Calculated properties

BeB₂C₂ (Pmmn) / r²SCAN+rVV10 / density ρ 2.34 g/cm3 / energy relative to competing phases 4 meV per atom / cohesive energy 6.53 eV atom⁻¹
LaSBr (P21/c), (100) surface / r²SCAN+D4 / VBM depth below vacuum 6.51 eV
calcium ruthenium hydride (Ca₂RuH₆) (Fm3̄m) / r²SCAN+rVV10 / average volume per atom 10.2 Å^3/atom
SnS with 10^18.68 sodium dopant atoms per cubic centimetre, synthesized at 340 °C with the anion share set to 1 / VASP (PBEsol with hybrid band edges) (remark: in holes, at the solubility limit) / common logarithm of the doping limit per cubic centimetre 19.83
Si: silicon with 1 B added and 4 Si removed, in charge state −2, structure 2a864a / our DFT code (PBEsol) / energy referenced to the starting point -0.55 eV
4H-SiC, doped with 10^17.8 cm⁻³ Al, grown at 2200 °C with anion share 1 and 10^−1 bar of hydrogen, annealed at 1200 °C / VASP (PBEsol with hybrid band edges) (remark: hydrogen from H2 or its compound with the anion, whichever gives it the lower chemical potential; in holes, at the solubility limit) / common logarithm of the doping limit per cubic centimetre 18.02
Pd₈SbP (P4̄) / r2SCAN / E_f -0.34 eV atom⁻¹
lutetium iridium boride (LuIr₃B₂) (P6/mmm) / r2SCAN / calculated energy gap 0.00 eV
ThTe (P-6m2) / r²SCAN+rVV10 / average volume per atom 31.5 Å^3/atom; vs experiment: ThTe (Pm-3m): volume 27.96 Å³/atom (diffraction)
surface of NC–Si–Si(CH₂)–CH₃ dimers at a strain of −2% / PBE / strain and crowding energy E_strain+crowding 1.41 eV per dimer / ionisation energy I 5.68 eV
copper actinium oxide (CuAcO₂) (Pnma), (100) facet / r²SCAN+rVV10 / surface energy 0.78 J/m^2
Th₂N₂S (P3̄m1) / HSE06 / average volume per atom 19.2 Å^3/atom